First-principles data

We ran r²SCAN on Nb$_5$Te$_4$ (niobium telluride) (space group I4/m) (+2% [001] uniaxial strain) and found that its avg. transverse strain ε$_T$ is -0.534 %. When LiO2Br (space group P42/ncm) (-2.4% biaxial strain in the (001) plane) is calculated with MACE-MPA-0+D3(BJ) (machine-learned potential), the average volume per atom is 13 Å³ per atom. When ZrS2 (space group Fd-3m) is calculated with GGA-PBEsol (remark: doubtful: the gap is so narrow that the bands may be inverted), the orientationally averaged effective hole mass (harmonic average) is 0.368 mₑ. We ran SOGGA on Na2FeH4 (space group Fmmm) (spins parallel) and found that its theoretical band-gap energy is 0.0 eV. When UOsGa$_5$ intermetallic (space group P4/mmm) is calculated with HSE06, the net spin moment is 0.0 μ_B/atom. We ran PET-MAD-S 1.6 (machine-learned potential) on TiInSn intermetallic (space group Cmcm) and found that its formation energy per atom is -0.2 eV atom⁻¹. When B$_2$PAs (space group I$\bar{4}$2d) (-0.8% [001] uniaxial strain) is calculated with HSE06, the unit cell dimension a is 4.651 angstrom, the unit-cell parameter c is 9.199 angstrom, the ρ is 4.256 g/cc, the mean distance to the closest neighbouring atom is 1.983 angstrom, the minimum first-shell distance around P is 1.958 angstrom and the distance from phosphorus to the furthest atom in its first coordination sphere is 1.958 angstrom. When half-Heusler MgCuSb (space group F-43m) (-1.5% biaxial strain in the (001) plane) is calculated with GGA-PBEsol, the theoretical band-gap energy is 0.0 eV. We ran HSE06 on monoclinic HfO2 (space group P21/c) (+4.5% shear strain between [010] and [001]) and found that its theoretical min. direct gap is 5.798 eV, its orientationally averaged effective hole mass (harmonic average) is 2.515 mₑ, its strain energy E$_s$ is 7.589 meV per atom and its shearing stress is 4.699 GPa. Experiment gives unstrained HfO2 (monoclinic, P21/c) a smallest direct gap of 5.61 eV (powder, 300 K, diffuse reflectance). When InSnTe2 (space group P4/mmm) is calculated with RPA@PBEsol (remark: doubtful: it includes the strain energy of another functional's geometry), the formation energy per atom is -0.3 eV atom⁻¹. We ran OFR2 on ZrTi$_2$SeS$_5$ (space group Cm) and found that its orientationally averaged effective hole mass (harmonic average) is 0.273 mₑ. When HfSiO4 (space group Cmmm) is calculated with r²SCAN, the average volume per atom is 10 Å³ per atom. When HfSiO4 (I41/amd) is measured, the volume is 10.73 Å³/atom (diffraction).